First-principles data

[HSE06@PBE] ZnTe (F-43m), (110) facet, 10.9 Å slab: calculated energy gap = 2.4 eV; vs expt.: bulk ZnTe (F-43m): band gap 2.39 eV (2 K)
[PBEsol] HfWO4 (Cmmm) (remark: without LO-TO splitting): highest phonon wavenumber at q = 0 (without LO–TO splitting) = 739 cm-1
[PET-OMat-S (machine-learned potential)] YRu2Si2 (I4/mmm), (100) facet, 4.1 Å slab: surface energy = 2.1 J/m2
[PBE+D3(BJ)] TaSe2 (P6_3/mmc), 2D form, 3L: work function = 5.4 eV; vs expt.: TaSe2 (P63/mmc): work function 5.5 eV (film, 4 layers, in-situ ultraviolet photoemission)